Computed values

Compound & Symmetry & Case & expt. & Functional & Result \\
\hline
tetragonal MoTiSr2O6 & P4/mmm & - & - & MACE-MPA-0 (machine-learned potential) & lowest optical phonon at the zone centre (negative if imaginary) -75.18 cm⁻¹ \\
β-Si3N4 & P63/m & - & electronic permittivity = 4 & DFT (PBEsol) & lowest optical phonon at the zone centre (negative if imaginary) 174.2 cm⁻¹; mean electronic relative permittivity 4.307 \\
ordered Mg$_{0.5}$Zn$_{0.5}$O & R3m, no. 160 & (10$\bar{1}$0) in-plane biaxial strain of -2.25%, no out-of-plane cell relaxation & - & rigid-ion Morse (force field) & lowest optical phonon at the zone centre (negative if imaginary) 103.0 cm⁻¹ \\
Mg$_{4}$TiSnO$_{8}$ & F$\bar{4}$3m, no. 216 & - & - & DFT (PBEsol) & lowest optical phonon at the zone centre (negative if imaginary) 161.3 cm⁻¹; mean electronic relative permittivity 3.756; long-wavelength refractive index (mean over directions) 1.938; birefringence (extraordinary less ordinary index) 0.000 \\
Co2PtRh & Cmmm & - & - & PET-OMat-S (machine-learned potential) & lowest optical phonon at the zone centre (negative if imaginary) 18.36 cm⁻¹ \\
2H-Ag & - & +1.5% (0001) biaxial strain & - & PET-OMat-S (machine-learned potential) & lowest optical phonon at the zone centre (negative if imaginary) 72.83 cm⁻¹ \\
fluorite-type CoSi2 & Fm-3m & -3% biaxial strain in the (001) plane, other dimensions held & - & SevenNet-0 (machine-learned potential) & lowest optical phonon at the zone centre (negative if imaginary) 273.2 cm⁻¹ \\
LiCaGaAs$_{2}$ & P3m1, no. 156 & - & - & DFT (PBEsol) & lowest optical phonon at the zone centre (negative if imaginary) 82.19 cm⁻¹ \\
In$_{3}$PAs$_{2}$ & Pmm2, no. 25 & +1% (001) biaxial strain & - & DFT (PBEsol) & lowest optical phonon at the zone centre (negative if imaginary) 41.29 cm⁻¹ \\
ordered Ta$_{1.5}$Nb$_{1.5}$Al$_{2}$ & Amm2, no. 38 & - & - & MACE-MPA-0 (machine-learned potential) & lowest optical phonon at the zone centre (negative if imaginary) 77.96 cm⁻¹ \\
SiGe & R3m & +2.4% biaxial strain in the (0001) plane & - & DFT (PBE) & lowest optical phonon at the zone centre (negative if imaginary) 91.95 cm⁻¹ \\
GeZrO4 & Cmmm & - & - & PW91 & lowest optical phonon at the zone centre (negative if imaginary) 104.7 cm⁻¹ \\
alpha-Sc & - & - & - & WC & lowest optical phonon at the zone centre (negative if imaginary) 133.6 cm⁻¹ \\
YScN2 & C2/m & +1.6% uniaxial strain along [100] & - & DFT (PBEsol) & lowest optical phonon at the zone centre (negative if imaginary) 114.3 cm⁻¹ \\
ZrAsBr & - & sheet, +1% in-plane biaxial strain & - & DFT (PBE) & lowest optical phonon at the zone centre (negative if imaginary) 80.21 cm⁻¹ \\
ordered Mo$_{0.5}$W$_{0.5}$S$_{2}$ & - & sheet & - & GFN1-xTB (tight binding) & lowest optical phonon at the zone centre (negative if imaginary) 116.3 cm⁻¹ \\
NbSe$_{2}$ & - & sheet & - & GFN1-xTB (tight binding) & lowest optical phonon at the zone centre (negative if imaginary) 110.9 cm⁻¹ \\
Mo$_{2}$CrN$_{3}$ & Cmc2$_{1}$, no. 36 & - & - & PET-OMat-S (machine-learned potential) & lowest optical phonon at the zone centre (negative if imaginary) 110.7 cm⁻¹ \\
NiCu2 & I4/mmm & - & - & rev-vdW-DF2 & lowest optical phonon at the zone centre (negative if imaginary) 173.2 cm⁻¹ \\
PtAg$_{3}$ & Pm$\bar{3}$m, no. 221 & (001) in-plane biaxial strain of +2.25%, no out-of-plane cell relaxation & - & SevenNet-l3i5 (machine-learned potential) & lowest optical phonon at the zone centre (negative if imaginary) 98.07 cm⁻¹ \\
ordered CsPbBr$_{1.5}$I$_{1.5}$ & Pmm2, no. 25 & - & - & PET-MAD-S 1.6 (machine-learned potential) & lowest optical phonon at the zone centre (negative if imaginary) -26.29 cm⁻¹ \\
Ga$_{5}$AlN$_{6}$ & Cm, no. 8 & - & - & DFT (PBE) & lowest optical phonon at the zone centre (negative if imaginary) 120.8 cm⁻¹; mean electronic relative permittivity 5.707; long-wavelength refractive index (mean over directions) 2.389 \\
LiBiO$_{3}$ & R$\bar{3}$c, no. 167 & - & - & DFT (LDA) & lowest optical phonon at the zone centre (negative if imaginary) -191.8 cm⁻¹ \\
LiCaAgAl & F$\bar{4}$3m, no. 216 & under 2.5 GPa & - & DFT (PBE) & lowest optical phonon at the zone centre (negative if imaginary) 124.9 cm⁻¹ \\
As$_{2}$Pd & I4/mmm, no. 139 & - & - & PBE+D3(BJ) & lowest optical phonon at the zone centre (negative if imaginary) 23.57 cm⁻¹ \\
FeSi-type CoSi & - & (001) in-plane biaxial strain of +3.6%, no out-of-plane cell relaxation & - & MACE-MPA-0 (machine-learned potential) & lowest optical phonon at the zone centre (negative if imaginary) 122.1 cm⁻¹ \\
SiC & P63/mmc & at 2 GPa & - & r²SCAN+rVV10 & lowest optical phonon at the zone centre (negative if imaginary) 30.97 cm⁻¹ \\
ordered Ga$_{0.5}$Al$_{0.5}$P & P3m1, no. 156 & - & - & DFT (LDA) & lowest optical phonon at the zone centre (negative if imaginary) 88.52 cm⁻¹ \\
ordered Zn$_{0.8}$Cd$_{0.2}$S & I$\bar{4}$m2, no. 119 & - & - & SevenNet-0 (machine-learned potential) & lowest optical phonon at the zone centre (negative if imaginary) 53.88 cm⁻¹ \\
anatase TiO$_{2}$ & I4$_{1}$/amd, no. 141 & uniaxially strained by +1.2% along [001] & - & PET-MAD-S 1.6 (machine-learned potential) & lowest optical phonon at the zone centre (negative if imaginary) 120.4 cm⁻¹ \\
HfO$_{2}$ & P4$_{2}$/nmc, no. 137 & uniaxially strained by +2% along [001] & - & DFT (LDA) & lowest optical phonon at the zone centre (negative if imaginary) 99.29 cm⁻¹ \\
ScBi$_{2}$AlO$_{6}$ & R$\bar{3}$, no. 148 & - & - & DFT (PBEsol) & lowest optical phonon at the zone centre (negative if imaginary) 95.33 cm⁻¹; mean electronic relative permittivity 6.521; long-wavelength refractive index (mean over directions) 2.554; birefringence (extraordinary less ordinary index) -0.169 \\